Crystal & Symmetry & Case & Theory & Remark & Result & experiment \\
\hline
LiMgZnAlS4 & I-4 & (110) surface & r2SCAN meta-GGA & - & specific surface energy 0.65 J m⁻² & - \\
Al₇ZnNb₂ & Amm2 & - & r2SCAN meta-GGA & - & magnetic moment per atom 0.00 μ_B/atom & - \\
Sc₂DyK₃O₆ & I-42d & - & HSE06 hybrid DFT & 4f moments left out & magnetic moment per atom 0.00 μ_B/atom & - \\
Pb3SnO5 & Pmc21 & - & G0W0@r2SCAN (with r2SCAN's spin-orbit coupling added) & - & calculated lowest direct G₀W₀ quasiparticle gap including SOC 3.39 eV; calculated energy difference between the lowest direct and fundamental quasiparticle gaps (G₀W₀ including spin–orbit coupling) 0.00 eV & - \\
YLaSe₃ & Fddd & - & r2SCAN+rVV10 & - & magnetic moment per atom 0.00 μ_B/atom & - \\
AlInCl₄ & P2₁2₁2₁ & - & r2SCAN meta-GGA & - & volume 30.8 Å³/atom & AlInCl4 (Pnma): volume = 29.78 Å³/atom (298 K, diffraction) \\
Ga₂ZnGeAs₄ & I-42m & - & HSE06 hybrid DFT & - & calculated bandgap 1.12 eV & - \\
WBa₂O₅ & Pnma & hydrogen interstitial defect & derived from HSE06, and from the study of a defect (r2SCAN, against HSE06's band edges, with one trapped carrier's self-interaction removed), and from the study of a defect (r2SCAN, against HSE06's band edges) & - & defect formation energy of hydrogen in the +1 charge state at the hydrogen donor transition level 1.48 eV & - \\